DFT results

Calculations on Ti8Al2C3NO2 in Cm with DFT (r2SCAN) yield a calculated band gap of 0.00 eV.
Calculations on Y$_{3}$PTe$_{2}$ in P$\bar{3}$m1, No. 164 with r²SCAN+SOC yield a calculated band gap of 0.00 eV.
Calculations on a (0001)-oriented Pt$_{3}$Te$_{8}$ surface in R$\bar{3}$, No. 148 (10.8 Å film) with hybrid DFT (HSE06) yield a calculated band gap of 0.00 eV.
With DFT-PBEsol, we obtain for the (100) surface of BaMgCuAs2 in I-4m2 (4.2 Å film) a calculated band gap of 0.00 eV.
Calculations on CrNbHfN$_{3}$ in C2/m, No. 12 with DFT (r2SCAN) (remark: not the ground state) yield a calculated band gap of 0.00 eV.
With vdW-DF3-opt2, we obtain for BaSbP$_{2}$ in C2/m, No. 12 a calculated band gap of 0.00 eV.
With DFT (r2SCAN), we obtain for the (100) surface of FeCoGa in I4mm (4.3 Å film) a calculated band gap of 0.00 eV.
With vdW-DF-cx, we obtain for a (1 0 1)-oriented silver(II) fluoride surface in I4/mcm, No. 140 (3.7 Å film) a calculated band gap of 0.00 eV. As measured, bulk AgF2 (alpha-AgF2, Pbca) has a band gap of 2.2 eV (ceramic, spectroscopic ellipsometry).